Calculations on ordered CsSn0.5Ge0.5Br3 in P4/mmm, no. 123 with MACE-MPA-0 (machine-learned potential) yield a volume per atom of 38.2 A^3/atom. Measurements on BP (zinc blende, F-43m) find a bulk modulus of 173 GPa (elastic measurements). With optB88-vdW, we obtain for BP (boron phosphide) in P6_3/mmc, no. 194 a B0 of 71 GPa. With SevenNet-l3i5 (machine-learned potential), we obtain for Ti3AlN4 in Pm-3m, no. 221 (in the unit cell of Sc3AlN4) a B0 of 152 GPa. With revTPSS, we obtain for TiAl12 in Im-3, no. 204 a volume per atom of 16.8 A^3/atom.